Calculated properties

Calculations on In (R-3m) with DFT (r2SCAN) yield a cell volume per atom of 26.3 Å^3/atom. In experiments on In (I4/mmm), the volume is 25.49 Å³/atom (diffraction).
With DFT (r2SCAN), we obtain for Na₃RhH₆ (Pnma, No. 62) an electron density-of-states effective mass of 1.1 mₑ, an effective density of states in the conduction band at room temperature of 2.8e+19 per cm³, an energy separation to the next conduction band of 0.00 eV, a DOS effective mass m*_DOS (holes) of 42 mₑ, an effective density of states in the valence band at room temperature of 6.8e+21 per cm³ and an energy separation ΔE to the next valence band of 0.00 eV.